| Crystal | Symmetry | Case | Functional | Remark | Result | measured |
|---|---|---|---|---|---|---|
| tetragonal CdAgPO4 | I-4 | - | r²SCAN | - | volume 15.8 Å3/atom | - |
| tetragonal indium niobate | I41/a | - | r²SCAN | - | volume 11.5 Å3/atom | InNbO4 (P2/c): volume 11.96 Å³/atom (diffraction) |
| cubic WTa | Fd-3m | - | MS-B86bl | doubtful | avg. Fermi velocity vF 6.906 10⁵ m/s | - |
| rhombohedral In3Al2P2As3 | R3m | - | GGA-PBEsol | without LO-TO splitting | maximum zone-center phonon frequency (no LO-TO splitting) 427 cm⁻¹ | - |
| trigonal AgIr2Sn2 | P-3m1 | - | MACE-MPA-0 (machine-learned potential) | - | bulk modulus K 123 GPa | - |
| rhombohedral Ag2TlBiCl6 | R3 | +3% biaxial strain in the (0001) plane | BLYP | - | mean clamped-ion dielectric constant 4.157; direction-averaged n(0) 2.039; signed birefringence (nε − nω) -0.094 | - |
| tetragonal GaAl2N3 | I-4m2 | -3% biaxial strain in the (001) plane | PET-OMat-S+D3(BJ) (machine-learned potential) | - | volume 10.4 Å3/atom | - |
| rhombohedral HgInPSe | R3m | - | r²SCAN | - | volume 27.4 Å3/atom | - |
| trigonal Pb2CaS3 | P-3m1 | - | PET-OMat-S (machine-learned potential) | - | lowest ω_opt(Γ) (< 0 if imaginary) 42.50 cm⁻¹; average lattice thermal conductivity at 300 K 1.384 W/m·K; in-plane (⊥ c) lattice thermal conductivity at 300 K 1.428 W/m·K; lattice thermal conductivity in the c direction at 300 K 1.295 W/m·K; isotopically pure lattice thermal conductivity κ_pure at 300 K, averaged over x, y and z 1.386 W/m·K | - |
| cubic NiAlGe | F-43m | - | N12 | - | lowest ω_opt(Γ) (< 0 if imaginary) 215.8 cm⁻¹ | - |
| tetragonal HfTiAuCu | P4mm | - | vdW-DF-cx | - | DOS near EF (about ±0.4 eV) 0.564 states/eV per atom | - |
| monoclinic magnesium metagermanate | P21/m | +3.6% biaxial strain in the (001) plane | rVV10 | - | volume 12.9 Å3/atom | unstrained MgGeO3 (C2/c): volume 10.88 Å³/atom (293 K, diffraction) |